DFT results

compound	space group	experiment	theory	cell volume per atom [Å^3/atom]
tetragonal Ge4 W3	No. 139	-	r²SCAN	15.1
hexagonal Co1 La12 Ni23 Rh36	No. 187	-	r²SCAN	16.0
tetragonal calcium peroxide (CaO2)	No. 139	-	r2SCAN0	11.8
tetragonal zinc orthostannate (Zn2SnO4)	No. 91	-	HSEsol	11.3
orthorhombic lanthanum yttrium oxide (LaYO3)	No. 73	-	HSE06	16.5
monoclinic tantalum oxynitride (TaON)	No. 12	volume = 13.51 Å³/atom (diffraction)	r2SCANh	13.4
orthorhombic O7 Ti2 Zn3	No. 36	-	r²SCAN	10.2
tetragonal Hg3 Sb1 Sr4	No. 139	-	r²SCAN	31.9
orthorhombic Ca3 Ge3 Ni2	No. 63	-	r²SCAN	19.8
Sb4Se3	R-3m	-	r2SCAN+rVV10	28.4
AgPN2	I-42d	-	HSE06	11.0
tetragonal Ca1 Ga2 Ni4	No. 140	-	r²SCAN	14.2